{"formula": "CuO", "case": "slab cut parallel to the (101) plane, about 8 Å thick", "xc": "DFT-PBEsol", "lattice constant a [Å]": 2.895, "lattice constant b [Å]": 5.865, "mean distance to the nearest neighbour [Å]": 1.856, "height between the outermost atoms [Å]": 6.063}
{"formula": "TaNbMo2P4", "sg": "Amm2, no. 38", "xc": "DFT-r2SCAN", "lattice constant a [Å]": 3.277, "lattice constant b [Å]": 6.490, "lattice constant c [Å]": 11.39}
{"formula": "Au2CdHfSn2", "sg": "R3m, no. 160", "case": "P on the Sn site (10-fold site), 1 in 8", "xc": "DFT-PBE", "lattice constant a [Å]": 4.554, "lattice constant c [Å]": 23.69, "mean distance from the doped site to its 10 nearest neighbours [Å]": 3.129, "change in volume per atom [%]": 0.113}
{"formula": "4H-SiC", "case": "B on the C site (site 1 of 2), 1 in 16", "xc": "DFT-PBE", "lattice constant a [Å]": 3.102, "lattice constant c [Å]": 10.22, "mean distance from the doped site to its 4 nearest neighbours [Å]": 1.956, "change in volume per atom [%]": 1.391}
{"formula": "Zr2TiPdSi4", "sg": "Pm, no. 6", "xc": "DFT-r2SCAN", "lattice constant a [Å]": 5.298, "lattice constant b [Å]": 3.734, "lattice constant c [Å]": 6.597, "β of the conventional cell [°]": 95.83}
{"formula": "CoFe", "sg": "R-3m, no. 166", "xc": "DFT-PBEsol", "lattice constant a [Å]": 2.493, "lattice constant c [Å]": 12.10, "density [g/cm³]": 8.780, "mean distance to the nearest neighbour [Å]": 2.477, "shortest distance between two atoms [Å]": 2.477, "observed": "CoFe (wairauite, Pm-3m): density = 8.2 g/cm³"}
{"formula": "SnSi2", "sg": "P3m1, no. 156", "xc": "DFT-PBEsol", "lattice constant a [Å]": 4.106, "lattice constant c [Å]": 10.08}
{"formula": "NbSSe", "sg": "R3m, no. 160", "xc": "PBE+D3(BJ)", "lattice constant a [Å]": 3.357, "lattice constant c [Å]": 18.09, "density [g/cm³]": 5.756, "mean distance to the nearest neighbour [Å]": 2.504, "mean spacing of the layers [Å]": 6.029}
{"formula": "cristobalite-type GeO2", "sg": "P41212, no. 92", "xc": "DFT-PBE", "lattice constant a [Å]": 5.078, "lattice constant c [Å]": 7.313, "observed": "a = 4.99, c = 7.06 Å (α-cristobalite type)"}
{"formula": "Ir2SbAsS2", "sg": "P21, no. 4", "xc": "DFT-PBEsol", "lattice constant a [Å]": 5.908, "lattice constant b [Å]": 5.908, "lattice constant c [Å]": 5.916, "density [g/cm³]": 10.38, "mean distance to the nearest neighbour [Å]": 2.396, "β of the conventional cell [°]": 91.40}
{"formula": "marcasite-type FeSe2", "case": "As on the Se site, 1 in 16", "xc": "DFT-PBE", "lattice constant a [Å]": 4.833, "lattice constant b [Å]": 5.790, "lattice constant c [Å]": 3.572, "mean distance from the doped site to its 4 nearest neighbours [Å]": 2.404, "change in volume per atom [%]": -0.031}
{"formula": "corundum-type In2O3", "xc": "DFT-PBE", "lattice constant a [Å]": 5.581, "lattice constant c [Å]": 14.77, "density [g/cm³]": 6.945, "mean distance to the nearest neighbour [Å]": 2.158, "mean distance from In to its 6 nearest neighbours [Å]": 2.224, "observed": "a = 5.487, c = 14.51 Å (α, corundum), density = 7.3115 g/cm³ (α, corundum)"}
{"formula": "LiSbS2", "sg": "C2/c", "xc": "DFT-PBEsol", "lattice constant a [Å]": 7.588, "lattice constant b [Å]": 7.593, "lattice constant c [Å]": 6.650, "density [g/cm³]": 4.068, "mean distance to the nearest neighbour [Å]": 2.628, "β of the conventional cell [°]": 124.7, "observed": "a = 8.021, b = 7.924, c = 6.699 Å (293 K, powder X-ray diffraction, on the paper's own axes)"}
{"formula": "Ga5AlN6", "sg": "P3m1, no. 156", "xc": "DFT-PBEsol", "lattice constant a [Å]": 3.171, "lattice constant c [Å]": 15.47}
{"formula": "KPb2", "sg": "Fd-3m, no. 227", "xc": "DFT-r2SCAN", "lattice constant a [Å]": 9.495, "density [g/cm³]": 7.038, "mean distance to the nearest neighbour [Å]": 3.550, "mean distance from Pb to its 6 nearest neighbours [Å]": 3.357}
{"formula": "ZrPtSi", "sg": "Pnma, no. 62", "case": "Ir on the Pt site, 12.5% Ir", "xc": "DFT-PBEsol", "lattice constant a [Å]": 6.574, "lattice constant b [Å]": 3.888, "lattice constant c [Å]": 7.526, "mean distance from the doped site to its 4 nearest neighbours [Å]": 2.459, "change in volume per atom [%]": -0.240}